First-principles data

| compound | symmetry | case | method | remark | result | experimental value |
|---|---|---|---|---|---|---|
| Hg2ZnSTe2 | I-4m2 | (100) surface, 6.5 Å film | r2SCAN+D3(BJ)-ATM | - | surface energy 0.33 J m⁻² | - |
| β-cristobalite-type GeO2 | I-42d | - | GGA-PBEsol | doubtful: two programs disagree under PBEsol | average volume per atom 16.1 A^3/atom | GeO2 (P42/mnm): volume = 9.26 Å³/atom (diffraction) |